First-principles data

Compound  Symmetry  Case  measured  Theory  Remark  Result
SnAg2CaSSe3  P1  -  -  MACE-MPA-0 (machine-learned potential)  -  average volume per atom 26.8 Å³ per atom
Pb2S3  P2_1/c  -  -  DFT-PBEsol  -  average volume per atom 24.9 Å³ per atom
AlGa2Te4  P1  -  -  PET-OMat-S (machine-learned potential)  -  average volume per atom 33.7 Å³ per atom
VPt3Se6Te2  P3m1  +2% uniaxial strain along [11-20]  -  r2SCAN+D3(BJ)  -  average volume per atom 21.8 Å³ per atom
Pb3P2Se6  P-3  under uniaxial strain of +2% in the [1-100] direction  -  SevenNet-l3i5 (machine-learned potential)  -  energy relative to the unstrained structure 0.738 meV per atom; uniaxial normal stress (compression negative) 0.402 GPa
Mo5NbTi  Fmm2  -  -  DFT-r2SCAN  -  mass density 9.215 g/cm3; mean NN distance 2.712 Å; unit cell dimension a 3.171 Å; b lattice parameter 4.521 Å; lattice constant c 31.19 Å; Nb-site bond length averaged over the 8 nearest neighbours 2.776 Å
rock-salt ZnO  -  under uniaxial strain of -0.75% in the [001] direction  unstrained ZnO (hexagonal, P63mc): band gap = 3.3 eV  DFT-HSE06  -  calculated min. direct gap 3.913 eV; energy relative to the unstrained structure 0.232 meV per atom; uniaxial normal stress (compression negative) -1.092 GPa
HgCuAgGeSe4  Aem2  -  -  DFT-r2SCAN  -  mass density 6.294 g/cm3; mean NN distance 2.439 Å; unit cell dimension a 8.314 Å; b lattice parameter 8.415 Å; lattice constant c 11.47 Å
GaCd2LiSe3S  P1  -  -  DFT-r2SCAN  -  average volume per atom 25.2 Å³ per atom
Sr2Y2O4IBr  P4mm  -  -  MN12-SX  -  calculated band gap Eg 3.48 eV
TaGeSb  P4/nmm  -  -  DFT (LDA)  -  electronic density of states near the Fermi level (within about 0.2 eV) 0.315 states/eV per atom
BiSb3As4S4  Cm  -  -  vdW-DF2  -  average volume per atom 29.2 Å³ per atom
Mo6SnPb  Pm-3  +0.75% biaxial strain in the (001) plane  -  DFT-r2SCAN  -  electronic density of states near the Fermi level (within about 0.2 eV) 0.560 states/eV per atom; energy relative to the unstrained structure 2.332 meV per atom; average of the two in-plane principal stresses (tension taken as positive) 3.144 GPa
RuCrTi2N4  P3m1  constrained to the Mo2CrRuN4 lattice  -  DFT-r2SCAN  -  calculated band gap Eg 0.00 eV
SrFeCr2O8  P-3m1  -1% uniaxial strain along [11-20]  -  mTASK  -  calculated band gap Eg 0.00 eV
RuScBa2O6  Fm-3m  -  ordered moment = 2.04 μB (for Ru, 3 K, neutron powder diffraction)  DFT-HSE06  not the ground state  maximum local spin moment 2.113 μ_B
Al4Ga2As5P  P3m1  -  -  DFT-r2SCAN  -  elastic stiffness c33 166.3 GPa; elastic stiffness c44 37.62 GPa; νH 0.252; Vickers hardness predicted by an empirical model 6.954 GPa; longitudinal sound speed in the polycrystalline material 5.871 km/s; transverse wave speed cT in a polycrystalline solid 3.381 km/s
PbAgOBr  P4/nmm  -  -  HISS  -  calculated band gap Eg 1.63 eV
CaRb2Se2O8  R-3m  -0.75% equibiaxial strain in (0001)  -  DFT-HSE06  -  strain component in the direction normal to (0001) 0.478 %
MnGeO2  Cmc2_1  -  -  r2SCAN+rVV10  -  average volume per atom 13.3 Å³ per atom
Sc2CrCo9  P4/mmm  -  -  mBEEF  doubtful  net magnetic moment μ 0.71 μB per atom
Ag2Ba  P6/mmm  -  -  DFT-PBEsol  -  elastic stiffness c13 27.01 GPa; elastic stiffness c33 38.00 GPa; elastic stiffness c44 19.70 GPa; νH 0.311; longitudinal sound speed in the polycrystalline material 2.979 km/s; transverse wave speed cT in a polycrystalline solid 1.559 km/s
SnSc2ZnO6  R3  -  -  DD-RSH-CAM  -  calculated band gap Eg 5.89 eV
TlHg2CsTe4  I222  -  -  DFT-PBEsol  -  average volume per atom 39.1 Å³ per atom
Pd2PtCa  P4/mmm  -  -  LDA+SOC  doubtful: it includes the strain energy of another functional's geometry  ΔEf -0.50 eV per atom
TiHf4Se5Te5  P3m1  -  -  DFT-HSE06  doubtful: it includes the strain energy of another functional's geometry  ΔEf -1.21 eV per atom
TiFe2NiO6  R3  -  -  DFT-PBEsol  -  elastic stiffness c13 168.0 GPa; elastic stiffness c33 318.5 GPa; elastic stiffness c44 70.65 GPa; maximum local spin moment 3.486 μ_B; νH 0.343; longitudinal sound speed in the polycrystalline material 7.589 km/s
HgCdBeSe3  P3m1  +1% equibiaxial strain in (0001)  -  DFT-HSE06  -  calculated band gap Eg 1.24 eV
Ga2Ni3IrMn2  P-4m2  -  -  DFT (LDA)  -  bulk modulus B0 215 GPa
RhCo  P-3m1  -  -  DFT-PBEsol  -  net magnetic moment μ 0.88 μB per atom
GeSn6C  R3m  -  -  DFT-r2SCAN  -  average volume per atom 29.7 Å³ per atom
Ir3FeHf2  Cmmm  -  -  DFT-PBEsol  -  ΔEf -0.68 eV per atom